Computed values

Pt2Sn3 (P21/m), -1.5% biaxial strain in the (010) plane
functional: CHGNet 0.3.0 (machine-learned potential)
average volume per atom: 23.2 Å^3/atom
measured: unstrained Pt2Sn3 (P63/mmc): volume = 21.08 Å³/atom (diffraction)

TbCuAs₂ (P4/nmm, No. 129), +1.5% (001) biaxial strain, out-of-plane dimension fixed
functional: GGA-PBEsol
average DOS within approximately ±0.2 eV of the Fermi level: 1.967 states/eV per atom
spin polarization near EF: -84.22 %
maximum local spin moment: 5.911 μB
elastic strain energy: 6.051 meV per atom
mean in-plane stress σ∥ (positive = tensile): 3.312 GPa

ordered W₀.₅Mo₀.₅Se₀.₂₅Te₁.₇₅ (P3m1, No. 156), uniaxial [11̄00] strain of +1%
functional: GLLB-SC
conduction-band effective mass: 0.71 m₀

Sn₂Ge₅Se₇ (R3̄m, No. 166), (0001)-plane biaxial strain: -1.5%
functional: GGA-PBEsol
average volume per atom: 22.4 Å^3/atom